DFT results

MgFeCu2N [P4/mmm] by PBEsol+SOC -> calculated electronic band gap 0.00 eV
Sb2STe2 [P2/m], -2% uniaxial strain along [010] by B3PW91 -> calculated electronic band gap 0.94 eV
PdO2F5 [P1], at 1.5 GPa by r²SCAN+D3(BJ) (remark: doubtful) -> n at 589 nm 1.714, imaginary part of the refractive index at 589 nm 0.742
Hf3NbN [Pm-3m] by HSE06 -> density of states within about 0.2 eV of the Fermi energy 0.396 states/eV per atom
ZnMnAsO [P4/nmm], spins up-down-up-down by LDA -> magnetic moment 0.00 μB per atom
V12W2SiGe [Fm-3] by vdW-DF2 -> E_form -0.10 eV per atom
Al2IBr [C2/m], on the lattice of Ga2IBr by rev-vdW-DF2 -> mean nearest-neighbor separation 2.580 Å, mean first-shell distance ⟨R⟩ for the Al site 2.523 Å
CoSc2O [R-3m], -2% uniaxial strain along [0001] by HSEsol -> density of states within about 0.2 eV of the Fermi energy 0.429 states/eV per atom, average Fermi velocity 4.806 10⁵ m/s, strain energy per atom 3.750 meV atom⁻¹, uniaxial stress σ (positive in tension) -4.386 GPa
rock-salt PbSe, at 2 GPa by HSE06 -> calculated electronic band gap 0.67 eV; vs expt.: PbSe (halite, Fm-3m) at ambient pressure: band gap 0.27 eV
VP4 [C2/c] by r²SCAN -> a-axis length 5.243 Å, b-axis lattice constant 10.95 Å, length of lattice vector c 5.841 Å, theoretical density 3.699 g/cm^3, mean nearest-neighbor separation 2.234 Å, lattice parameter β (conventional cell) 110.6 °; vs expt.: a = 5.259, b = 10.997, c = 5.879 Å (structure refinement, on the paper's own axes)
IrPt2Cu3 [Pmmm] by LDA -> density of states within about 0.2 eV of the Fermi energy 0.747 states/eV per atom
Zr4FeNiBi2 [Pm] by rVV10 -> density of states within about 0.2 eV of the Fermi energy 0.843 states/eV per atom
Nb6InGa [Pm-3], +2.4% uniaxial strain along [111] by r²SCAN -> uniaxial stress σ (positive in tension) 2.037 GPa
CoCu4Al2 [R-3m] by SevenNet-0 (machine-learned potential) -> mean atomic volume 12.5 Å3/atom
HfSn2SSe5 [P3m1], +1.5% uniaxial strain along [1-100] by rev-vdW-DF2 -> strain energy per atom 1.702 meV atom⁻¹, uniaxial stress σ (positive in tension) 1.454 GPa
CSe2 [Cmce], at 4.5 GPa by r²SCAN+rVV10 -> longest C–X distance (X = first-shell neighbor) 1.691 Å, volume change -22.63 %
LiBa2CuAs2 [P-6m2] by GW (G₀W₀@HSE06) -> calculated lowest direct bandgap 1.175 eV
LaIr3Ni2 [P6/mmm] by MACE-MPA-0 (machine-learned potential) -> lowest ω_opt(Γ) (< 0 if imaginary) 70.84 cm^-1
Li5NI2 [Immm] by PBEsol -> ε(0) 8.1
Pd3Cu2 [R-3m] by EAM (force field) -> mean atomic volume 13.8 Å3/atom
Rb2MnCl4 [I4/mmm] by HSE06+BSE -> electron–hole binding energy of the lowest direct excitonic state 1.511 eV, energy of the first bright exciton 5.052 eV, refractive index at 589 nm including excitonic effects 1.699
CoNi5Cu4 [P4/mmm] by SOGGA -> density of states within about 0.2 eV of the Fermi energy 1.094 states/eV per atom, maximum local spin moment 1.655 μ_B
SbAs3S4Te2 [Cm], on the lattice of SbGa3S4Te2 by PBEsol -> hole conductivity effective mass (directional harmonic mean) 0.611 mₑ
TlInCdGeSe4 [I222] by MS2 (remark: doubtful: it includes the strain energy of another functional's geometry) -> E_form -0.36 eV per atom
TaTcIrAl [P42/mmc] by r²SCAN -> mean atomic volume 14.9 Å3/atom
V2MoAl [P42/mmc], -1.5% uniaxial strain along [110] by HSE06 -> calculated electronic band gap 0.00 eV
Be2Si2P3Bi [C2] by sX-LDA -> calculated lowest direct bandgap 0.864 eV, hole conductivity effective mass (directional harmonic mean) 0.333 mₑ
Cu2HgSiSeS2Te [Cm], +3% uniaxial strain along [001], other dimensions held by revM11 -> calculated lowest direct bandgap 5.638 eV
TiZr2Se3Te2S [Cm] by LDA -> density of states within about 0.2 eV of the Fermi energy 0.261 states/eV per atom
Ti2CoPtSi2 [R3m] by PBEsol -> density of states within about 0.2 eV of the Fermi energy 0.652 states/eV per atom, Voigt–Reuss–Hill shear modulus 28.45 GPa, VRH Young's modulus 80.66 GPa, elastic stiffness constant C11 229.5 GPa, elastic stiffness constant C12 129.9 GPa, elastic stiffness constant C13 129.6 GPa
ScCu4As2 [P42/mnm], on the lattice of ScCu4P2 by PBEsol -> density of states within about 0.4 eV of the Fermi energy 0.296 states/eV per atom
In4Al2P5As [P3m1], -0.8% biaxial strain in the (0001) plane by PBEsol -> mean atomic volume 23.8 Å3/atom